| formula | space group | case | method | result | experiment |
|---|---|---|---|---|---|
| GdIr$_{3}$B$_{2}$ | P6/mmm | - | r²SCAN | magnitude of the spin polarisation of the Fermi-level density of states 14 % | - |
| double perovskite Sr$_{2}$CuOsO$_{6}$ | - | - | r²SCAN | formation enthalpy -1.97 eV per atom | - |
| ZnIn$_{2}$Te$_{4}$ (zinc indium telluride) | Fd-3m | - | HSE06+D3 | volume per atom 29.7 Å3/atom | - |
| Rb$_{3}$K$_{2}$Mn$_{3}$F$_{12}$ | P2 | - | r2SCAN+U | max. atomic moment 4.23 μ_B; magnetization 0.14 T; lowest energy among non-FM spin configurations, referenced to FM -25 meV per magnetic atom | - |
| rutile titanium dioxide | - | - | r²SCAN | density ρ 4.25 g cm⁻³; decomposition energy (negative if stable) 14 meV per atom; cohesive energy per atom 6.77 eV per atom | density = 4.23 g/cm³ (rutile), cohesive energy = 6.6 eV per atom (rutile) |
| Ni$_{7}$Cr$_{2}$O$_{10}$ | C2/m | - | r2SCAN+U | max. atomic moment 2.41 μ_B; magnetization 0.00 T; lowest energy among non-FM spin configurations, referenced to FM -71 meV per magnetic atom | - |
| cubic potassium niobate | - | - | PBE | formation enthalpy -2.51 eV per atom | KNbO3 (orthorhombic perovskite, Amm2): formation enthalpy = -1336 kJ/mol, or -2.769 eV/atom (powder, 298 K, oxide melt solution calorimetry with thermochemical cycle) |
| Rb2PtO2 | Immm | no spin | r²SCAN | compression modulus 60 GPa | - |
| C$_{3}$H$_{4}$O$_{2}$Se | P1 | - | r2SCAN+D4 | volume per atom 10.6 Å3/atom | - |
| LiV2O5 | Cmc21 | - | r2SCAN+U+rVV10 | formation enthalpy -2.38 eV per atom | - |
| Ag$_{4}$SiO$_{4}$ (silver orthosilicate) | I-4m2 | - | HSE06 | computed VBM–CBM gap 2.02 eV | - |
| Nb$_{9}$Rh | P4/mmm | - | PBE | net magnetic moment μ 0.00 Bohr magnetons per atom | - |
| Rh5Be4Si | R-3m | - | r²SCAN | formation enthalpy -0.79 eV per atom | - |
| TlAuTe | P6$_{3}$/mmc | - | r2SCAN+rVV10 | density ρ 10.03 g cm⁻³; cohesive energy per atom 3.08 eV per atom; electronic density of states at the Fermi level N(E$_{F}$) 0.027 per eV per atom | - |
| Na$_{5}$LiSi$_{2}$O$_{7}$ | P1 | - | r²SCAN | volume per atom 13.4 Å3/atom | - |
| LiHfZr$_{3}$Cl$_{4}$ | R-3m | - | r2SCAN+D4 | formation enthalpy -1.36 eV per atom | - |
| A-type neodymium oxide | - | - | r2SCAN+rVV10 | formation enthalpy -3.67 eV per atom | formation enthalpy = -432.1 kcal/mol (hexagonal, 298 K) |
| CaSi3 | I4/mmm | - | r²SCAN | formation enthalpy -0.16 eV per atom | - |
| NaBiTi$_{2}$O$_{6}$ (sodium bismuth titanate) | Pmc2$_{1}$ | - | r²SCAN | volume per atom 11.6 Å3/atom | - |
| NaAlSiS$_{4}$ | I-4 | - | HSE06 | computed VBM–CBM gap 4.92 eV | - |
| C6H16P2O4 | P-1 | - | r2SCAN+rVV10 | density ρ 1.48 g cm⁻³; decomposition energy (negative if stable) 252 meV per atom; cohesive energy per atom 4.02 eV per atom | - |
| Na$_{2}$CS$_{3}$ (sodium trithiocarbonate) | C2/c | - | HSE06 | computed smallest valence-to-conduction band separation at the same k-point 2.82 eV | - |
| CaAlF$_{5}$ (calcium pentafluoroaluminate) | C2/c | - | r²SCAN | volume per atom 11.4 Å3/atom | volume = 13.09 Å³/atom (diffraction) |
| Ti$_{7}$AlH$_{2}$ | P4/mmm | - | r²SCAN | volume per atom 13.8 Å3/atom | - |